r²SCAN predicts that Os1 S1 Se1 (R3) has a cell volume per atom of 16 Å³/atom. r²SCAN gives Mo1 O6 Tl2 (P321) a cell volume per atom of 13 Å³/atom. B3LYP predicts that Cu16Al16SiTe16S15 (P1) (no spin) has a cell volume per atom of 24 Å³/atom. r2SCAN+rVV10 predicts that Dy6 O12 Os1 (R-3) has a cell volume per atom of 13 Å³/atom. r2SCAN+rVV10 gives Ga1 Li1 Se2 (P2/m) a cell volume per atom of 24 Å³/atom. In experiments on Ga1 Li1 Se2 (Pna21), the volume is 22.98 Å³/atom (diffraction). r²SCAN gives Hf2 N2 Te1 (Immm) a cell volume per atom of 19 Å³/atom. r²SCAN gives Ir3 Zn1 (P6$_3$/mmc) a cell volume per atom of 14 Å³/atom. r²SCAN predicts that V3WRe3Os2Al (I4/mmm) has a cell volume per atom of 14 Å³/atom. r2SCAN+rVV10 predicts that Ba4Pt2HfTiO12 (P-3m1) has a cell volume per atom of 14 Å³/atom. r²SCAN predicts that Mg2 S1 Se1 (Pmc2$_1$) has a cell volume per atom of 24 Å³/atom. r²SCAN predicts that Bi7 O12 Sb1 (Pm) has a cell volume per atom of 17 Å³/atom. r²SCAN gives B4 Mg3 (P6$_3$/mmc) a cell volume per atom of 11 Å³/atom.